Calculated properties

r2SCAN run on orthorhombic PdTa₁₁ in Cmmm, #65 finished: cell volume per atom = 18 Å³ per atom
HSE06 run on triclinic As₃BN in P1, #1 finished: calculated band gap = 2.0 eV
r2SCAN run on monoclinic NaSiSrTe₃ (001) in C2/m, #12 (remark: may be polar) finished: γ_surf = 0.6 J/m2
r2SCAN run on orthorhombic PtV₂ in Cmcm, #63 finished: calculated density = 11.69 g/cm³, energy above the lowest-energy combination of other phases = 127 meV/atom, cohesive energy = 5.43 eV/atom, density of states at the Fermi energy = 0.62 per eV per atom
DD-RSH-CAM with spin-orbit coupling run on trigonal BaCa₃Li₆N₈P₂ in P3̄m1, #164 finished: calculated minimum direct energy gap less the fundamental gap with the dielectric-dependent range-separated hybrid DD-RSH-CAM = 0.59 eV
r2SCAN run on hexagonal IrO₃Sr in P6₃22, #182 finished: B_0 = 101 GPa [experiment: IrO3Sr (Pnma): bulk modulus 187.1 GPa]
r2SCAN run on trigonal Ba₂NiPt₂ in P3̄m1, #164 finished: formation energy from the elements = -0.5 eV/atom
HSE06 run on rhombohedral GdKO₂ in R3̄m, #166 finished: calculated direct gap E_g^dir = 5.42 eV, calculated E_g (with SOC) = 5.34 eV, calculated density = 5.67 g/cm³, energy above the lowest-energy combination of other phases = -146 meV/atom [experiment: density 5.73 g/cm³ (α-NaFeO2 type, X-ray density)]